* CdAl4 (R-3m), neutral Cd vacancy, 35-atom cell: r2SCAN electronic density of states near the Fermi level (within about 0.4 eV) 0.354 states/eV per atom
* Al, (001)-oriented surface, 4.0 Å thick layer: r2SCAN+D4 electronic density of states near the Fermi level (within about 0.2 eV) 0.489 states/eV per atom
* GaSb (gallium antimonide) (I-4m2), substitutional selenium on the antimony site, +3% biaxial strain in the (001) plane, 1/16 doping: PBE (remark: doubtful: it includes the strain energy of another functional's geometry) energy of substitution -0.08 eV
* C54 TiSi2, (001)-oriented surface, 17.0 Å thick layer: PBEsol avg. NN distance rNN 2.508 Å, height difference between the highest and lowest nuclei in the film 14.89 Å, shortest interatomic distance 2.482 Å
* AlBP2 (P3m1), (11-20)-oriented surface, 13.9 Å thick layer: PBEsol surface energy γ 0.54 J/m^2
* TaMo3S5Se3 (P3m1): PBEsol (remark: doubtful) highest spin moment of any atom 0.000 μB
* Pb3Sn2S3Se2 (Cm), neutral Pb vacancy (site 2 of 3), 30-atom cell: HSE06 (remark: doubtful: the step to a band edge, which was taken from another method's bands, may not hold here) computed maximum gap around the Fermi energy 0.427 eV, computed energy of the lowest unoccupied state relative to the highest occupied state 0.000 eV
* ordered GaTe0.25Se0.75 (P2/m), isolated sheet, 2-layer stack: PBE+rVV10L E_vac − E_CBM 4.24 eV
* Be3ZnO4 (beryllium zinc oxide) (Amm2), (110)-oriented surface, 6.4 Å thick layer: PBEsol computed lowest direct band-gap energy E_dir 2.498 eV
* Ge2BiSb3Te8 (Pm), sheet, 1 layer: HSE06@PBE computed lowest direct band-gap energy E_dir 0.895 eV
* NbSSe (P-3m1), isolated sheet, 2-layer stack: LDA electronic density of states near the Fermi level (within about 0.2 eV) 0.868 states/eV per atom
* Ba2PtAuAs2 (P-6m2), (11-20) surface, 6.6 Å film: PBEsol surface energy γ 0.82 J/m^2
* stannite Cu2CdGeSe4 (I-42m), (100) surface, 8.6 Å film: PBEsol computed lowest direct band-gap energy E_dir 0.762 eV; vs observed: bulk Cu2CdGeSe4 (tetragonal stannite, I-42m): band gap 1.2 eV (single crystal, 300 K, optical absorption)
* PbGe3SSe2Te, isolated sheet: PBEsol (remark: doubtful) ionization potential 4.20 eV
* HfO2 (Pca21), (100) surface, 7.8 Å film: rVV10 computed lowest direct band-gap energy E_dir 3.959 eV; vs observed: bulk HfO2 (phase not stated): smallest direct gap 5.9 eV
* InGaPSb (Cm): optB88-vdW electronic density of states near the Fermi level (within about 0.4 eV) 0.073 states/eV per atom